compound	symmetry	system	theory	remark	result	measured
NaTl-type LiZn	Fd-3m, No. 227	-	DFT (PBEsol)	-	density of states within about 0.2 eV of the Fermi energy 0.301 states/eV per atom; mean carrier speed at the Fermi energy 10.20 10⁵ m/s	-
Na2BaNBr	P4/mmm, No. 123	+3% equibiaxial strain in (110), other strain components zero	PBE+D3(BJ)	-	density of states within about 0.2 eV of the Fermi energy 0.276 states/eV per atom	-
PtNiAl4	I422	-	RPBE	-	density of states within about 0.2 eV of the Fermi energy 0.407 states/eV per atom	-
Ag-Cu-Ni-Sn compound Ag2Cu3NiSn2	Pm, No. 6	+3% equibiaxial strain in (100), other strain components zero	DFT (PBE)	-	density of states within about 0.2 eV of the Fermi energy 0.399 states/eV per atom; half-trace of the in-plane stress tensor (compression negative) 5.440 GPa	-
MnNbP2 (manganese niobium phosphide)	P-3m1, No. 164	at 4.5 gigapascals	WC	-	density of states within about 0.2 eV of the Fermi energy 0.550 states/eV per atom; mean carrier speed at the Fermi energy 3.175 10⁵ m/s; DOS spin polarization near E_F -9.13 %; largest local magnetic moment (spin contribution) 1.935 μ_B	-
TiPtSiGe	Pmn21	+3% uniaxial strain along [100]	DFT (PBE)	doubtful: the average over energy may be far from the value at the Fermi level itself, and can even change the other way	density of states within about 0.2 eV of the Fermi energy 0.397 states/eV per atom	-
hcp Ni	-	-	DFT (PBEsol)	-	density of states within about 0.2 eV of the Fermi energy 1.961 states/eV per atom; mean carrier speed at the Fermi energy 2.183 10⁵ m/s; DOS spin polarization near E_F -82.94 %; largest local magnetic moment (spin contribution) 0.684 μ_B; energy relative to fcc 28.76 meV per atom	Ni (fcc, Fm-3m): ordered moment 0.6 μB (for Ni, 0 K, neutron diffraction)
Fe4N (iron nitride)	Pm-3m, No. 221	-	DFT (PBEsol)	-	density of states within about 0.2 eV of the Fermi energy 1.210 states/eV per atom; DOS spin polarization near E_F -36.52 %; G_VRH 64.35 GPa; Young's modulus (Voigt–Reuss–Hill average) 169.9 GPa; c11 279.4 GPa; c12 96.89 GPa	Young's modulus 159 GPa (powder, nanoindentation)
Co-Au-Sn compound Co5AuSn2	Amm2, No. 38	at the lattice parameters of Pd5AuSn2	DFT (PBEsol)	-	density of states within about 0.2 eV of the Fermi energy 1.584 states/eV per atom; DOS spin polarization near E_F -70.13 %; largest local magnetic moment (spin contribution) 1.855 μ_B	-
NiCu2Al	P2/m	+1% biaxial strain in the (001) plane	optB86b-vdW	-	density of states within about 0.2 eV of the Fermi energy 0.448 states/eV per atom; mean carrier speed at the Fermi energy 5.333 10⁵ m/s	-
In	Fm-3m, No. 225	-	DFT (PBE)	-	density of states within about 0.2 eV of the Fermi energy 0.478 states/eV per atom; mean carrier speed at the Fermi energy 13.81 10⁵ m/s; G_VRH 3.03 GPa; Young's modulus (Voigt–Reuss–Hill average) 8.82 GPa; c11 35.90 GPa; c12 35.07 GPa	In (A6, I4/mmm): shear modulus 3.68 GPa; In (I4/mmm): Young's modulus 12.7 GPa
hcp Ag	P6_3/mmc, No. 194	-	DFT (PBEsol)	-	density of states within about 0.2 eV of the Fermi energy 0.289 states/eV per atom; mean carrier speed at the Fermi energy 12.95 10⁵ m/s	-
ordered W0.5Mo0.5C	Pmm2, No. 25	+1.6% uniaxial strain parallel to [010]	DFT (PBEsol)	-	density of states within about 0.2 eV of the Fermi energy 0.184 states/eV per atom; mean carrier speed at the Fermi energy 4.940 10⁵ m/s; strain energy per atom 4.357 meV per atom; uniaxial tensile stress (negative in compression) 8.835 GPa	-
ε-Ti2N	-	-	DFT-LDA	-	density of states within about 0.2 eV of the Fermi energy 0.499 states/eV per atom	-
InTe	Fm-3m	at 0.5 GPa	r²SCAN+D3(BJ)	-	density of states within about 0.2 eV of the Fermi energy 0.453 states/eV per atom; mean carrier speed at the Fermi energy 10.00 10⁵ m/s	-
Ti-Ta-W-Cr compound TiTa2W2Cr	C2/m, No. 12	+2.4% uniaxial strain parallel to [100]	DFT (PBEsol)	-	density of states within about 0.2 eV of the Fermi energy 0.441 states/eV per atom; strain energy per atom 7.544 meV per atom; uniaxial tensile stress (negative in compression) 6.309 GPa	-
Y4BiAsO4	C2/m, No. 12	-	MS2	-	density of states within about 0.2 eV of the Fermi energy 0.132 states/eV per atom	-
SnSSe	R3m, No. 160	-	DFT-LDA	-	density of states within about 0.2 eV of the Fermi energy 0.338 states/eV per atom; mean carrier speed at the Fermi energy 5.900 10⁵ m/s	-
TiMo2NiSi4 (titanium molybdenum nickel silicide)	Pm, No. 6	-2% uniaxial strain parallel to [100]	rev-vdW-DF2	-	density of states within about 0.2 eV of the Fermi energy 0.488 states/eV per atom	-
NaGaSe2 (sodium gallium selenide)	-	isolated sheet	LDA (VWN)	-	density of states within about 0.2 eV of the Fermi energy 1.298 states/eV per atom	-
BaFeO3	Pm-3m	on the lattice of SrFeO3	DFT (PBEsol)	-	density of states within about 0.2 eV of the Fermi energy 0.228 states/eV per atom; DOS spin polarization near E_F -28.16 %; largest local magnetic moment (spin contribution) 2.710 μ_B	-
PtRhAl4	P4/mmm	+4.5% uniaxial strain along [100]	RPBE	-	density of states within about 0.2 eV of the Fermi energy 0.416 states/eV per atom	-
PtSeTe	P3m1, No. 156	-	r2SCAN meta-GGA	-	density of states within about 0.2 eV of the Fermi energy 0.299 states/eV per atom	-
ZrVS4 (zirconium vanadium sulfide)	P-6m2, No. 187	at the lattice parameters of ZrMoS4	PBE+D3(BJ)	doubtful	density of states within about 0.2 eV of the Fermi energy 0.275 states/eV per atom; DOS spin polarization near E_F -44.31 %	-